Computed values

| compound | space group | system | observed | theory | remark | E_f [eV/atom] |
|---|---|---|---|---|---|---|
| TiNb2Se6 | R-3 | - | - | rev-vdW-DF2 | - | -0.95 |
| Li3Au5 | P3m1 | - | - | PBEsol | - | -0.20 |
| Na2TaNbO6 | R3 | - | - | PBEsol | - | -2.67 |
| PdSe2 (palladium diselenide) | Pbca | - | - | SCAN | doubtful: it includes the strain energy of another functional's geometry | -0.26 |
| ThCu2H2 | P6/mmm | - | - | SevenNet-0 (machine-learned potential) | - | -0.30 |
| TiZrO4 | P-4m2 | - | TiZrO4 (alloy, Pbcn): formation enthalpy = -2024 kJ/mol (298 K, oxide-melt solution calorimetry) | PBE | doubtful: it includes the strain energy of another functional's geometry | -3.10 |
| MgPbSSe | R3m | - | - | LDA | - | -1.03 |
| Ca3Zr2S4Te3 | I4mm | - | - | MACE-MPA-0 (machine-learned potential) | - | -1.30 |
| Ge5SiN8 | F-43m | - | - | PET-OMat-S (machine-learned potential) | - | -0.12 |
| EuGaO3 | C2/m | - | - | PBEsol | - | -2.44 |
| Zr8C3N5 | C2/m | C2/m order with 54% unlike pairs | - | RPBE | doubtful: it includes the strain energy of another functional's geometry | -1.36 |
| CsMo2Se6 | Fd-3m | - | - | SevenNet-0 (machine-learned potential) | - | -0.40 |
| MgSnSb2 | R3m | - | - | r2SCAN | doubtful | -0.16 |
| Cr3Fe3Ga2C2 | P-4m2 | - | - | PBE | - | -0.05 |
| BaLaAg10 | Pmmm | - | - | PET-MAD-S 1.6 (machine-learned potential) | - | -0.09 |
| GePb4C | P3m1 | - | - | PET-OMAD-S (machine-learned potential) | - | 0.57 |
| MnRhNiPb | F-43m | - | - | PBE | - | 0.06 |
| CaNi2Zn3 | P6/mmm | - | - | PBE | - | -0.31 |
| Ga5AlP3As3 | Pmm2 | - | - | PET-OMat-S (machine-learned potential) | - | -0.39 |
| AuInCr4S8 | F-43m | - | - | MACE-MPA-0 (machine-learned potential) | - | -0.62 |
| CaCu5 | P6/mmm | - | - | SCAN | - | -0.13 |
| NaPbI3 | Pm-3m | - | - | PBE | - | -0.82 |
| InGaAs2 | Amm2 | - | - | PET-MAD-S 1.6+D3(BJ) (machine-learned potential) | - | -0.39 |
| CoNiCu | Fmm2 | - | - | r2SCAN | doubtful: it includes the strain energy of another functional's geometry | 0.11 |
| Pt5Ni3Ge2Si6 | Pm | - | - | PBE | - | -0.54 |
| beta-quartz silica | - | - | SiO2 (P3121): formation enthalpy = -910.9 kJ/mol (298 K, Kubaschewski thermochemical tables) | PBE | - | -2.70 |
| SrAl2PbO6 | I-42m | - | - | r2SCAN | - | -2.57 |
| MgZn2O3 | P3m1 | - | - | PBE | - | -1.98 |
| RuCo3Ni | R3m | - | - | PET-OMat-S (machine-learned potential) | - | 0.11 |
| BiSb (bismuth antimonide) | P6_3mc | - | - | PET-OMat-S (machine-learned potential) | - | 0.13 |
| Ga2AlAs2Sb | Cm | - | - | r2SCAN+rVV10 | doubtful: it includes the strain energy of another functional's geometry | -0.35 |
| HfZrSiO6 | P3m1 | - | - | PBEsol | - | -2.93 |